With GGA-PBE, we obtain for V2BO6C (space group R32, no. 155) a largest atomic magnetic moment of 1.88 μB, a saturation magnetisation μ_0M_s of 0.61 T, a Fermi-level spin polarization magnitude of 100 % and an energy gain of the FM state over the most stable alternative spin configuration of 11 meV per magnetic atom.
With r2SCAN+U, we obtain for iron sesquioxide (Fe2O3) (space group P1, no. 1) a largest atomic magnetic moment of 3.95 μB. In the lab, Fe2O3 (α, corundum, R-3c) shows an ordered moment of 5 μB (for Fe).
Calculations on GaFe2Sc (space group Fm-3m, no. 225) with GGA-PBE yield a largest atomic magnetic moment of 1.51 μB, a saturation magnetisation μ_0M_s of 0.00 T, a Fermi-level spin polarization magnitude of 0.0 % and an energy gain of the FM state over the most stable alternative spin configuration of -1 meV per magnetic atom.
Calculations on caesium chromium tribromide (CsCrBr3) (space group C2/c, no. 15) with r2SCAN+U yield a largest atomic magnetic moment of 3.57 μB, a saturation magnetisation μ_0M_s of 0.00 T and an energy gain of the FM state over the most stable alternative spin configuration of -22 meV per magnetic atom.
Calculations on Fe5Pb2Na2O11 (space group P1, no. 1) with r2SCAN+rVV10 yield a largest atomic magnetic moment of 3.84 μB, a saturation magnetisation μ_0M_s of 0.17 T and an energy gain of the FM state over the most stable alternative spin configuration of -60 meV per magnetic atom.
Calculations on Na3FeF5 (space group C2/c) with r2SCAN+U (remark: the magnetic order is undecided) yield a largest atomic magnetic moment of 3.43 μB, a saturation magnetisation μ_0M_s of 0.43 T and an energy gain of the FM state over the most stable alternative spin configuration of 0.0 meV per magnetic atom.
With r2SCAN+U, we obtain for rutile manganese difluoride (space group P4_2/mnm, no. 136) a largest atomic magnetic moment of 4.26 μB, a saturation magnetisation μ_0M_s of 0.00 T and an energy gain of the FM state over the most stable alternative spin configuration of -18.3 meV per magnetic atom. In the lab, it shows an ordered moment of 5 μB (rutile, for Mn).
Calculations on NaW2O6 (space group Cmcm) with r2SCAN+U yield a largest atomic magnetic moment of 0.08 μB, a saturation magnetisation μ_0M_s of 0.01 T, a Fermi-level spin polarization magnitude of 5 % and an energy gain of the FM state over the most stable alternative spin configuration of 5 meV per magnetic atom.
Calculations on Mn4CsAsSe3 (space group Amm2, no. 38) with r2SCAN+rVV10 yield a largest atomic magnetic moment of 4.01 μB, a saturation magnetisation μ_0M_s of 0.00 T and an energy gain of the FM state over the most stable alternative spin configuration of -434 meV per magnetic atom.
With r2SCAN+rVV10, we obtain for Bi2Mn2Ba (space group Pnma, no. 62) a largest atomic magnetic moment of 4.26 μB, a saturation magnetisation μ_0M_s of 0.00 T and an energy gain of the FM state over the most stable alternative spin configuration of -196 meV per magnetic atom. As measured, Bi2Mn2Ba (ThCr2Si2-type, I4/mmm) has an ordered moment of 3.83 μB (single crystal, for Mn, 4 K, single-crystal neutron diffraction).
With r2SCAN meta-GGA, we obtain for Cu3Mn3As2P (space group P-62m, no. 189) a largest atomic magnetic moment of 4.04 μB, a saturation magnetisation μ_0M_s of 0.44 T, a Fermi-level spin polarization magnitude of 27 % and an energy gain of the FM state over the most stable alternative spin configuration of -233.1 meV per magnetic atom.
With r2SCAN+U, we obtain for FeAgSr2O5 (space group Ima2, no. 46) a largest atomic magnetic moment of 3.59 μB, a saturation magnetisation μ_0M_s of 0.00 T, a Fermi-level spin polarization magnitude of 0.0 % and an energy gain of the FM state over the most stable alternative spin configuration of -134 meV per magnetic atom.
Calculations on Ca13Ni6 (space group Im-3) with r2SCAN meta-GGA yield a largest atomic magnetic moment of 0.30 μB, a saturation magnetisation μ_0M_s of 0.05 T, a Fermi-level spin polarization magnitude of 5 % and an energy gain of the FM state over the most stable alternative spin configuration of 0.0 meV per magnetic atom.
With HSE06 hybrid DFT, we obtain for UO2 (space group Fm-3m) a largest atomic magnetic moment of 1.71 μB, a saturation magnetisation μ_0M_s of 0.00 T and an energy gain of the FM state over the most stable alternative spin configuration of -9 meV per magnetic atom. In the lab, it shows an ordered moment of 1.74 μB (fluorite, for U, 5 K).
With r2SCAN+rVV10, we obtain for BaFe2Se4 (space group I4/m) a largest atomic magnetic moment of 3.23 μB and a saturation magnetisation μ_0M_s of 0.00 T. Experimentally, it has an ordered moment of 2.09 μB (for Fe, 2 K, neutron powder diffraction).
With r2SCAN+U, we obtain for nickel(III) fluoride (NiF3) (space group C2/c, no. 15) a largest atomic magnetic moment of 1.00 μB, a saturation magnetisation μ_0M_s of 0.27 T, a Fermi-level spin polarization magnitude of 100 % and an energy gain of the FM state over the most stable alternative spin configuration of 8 meV per magnetic atom.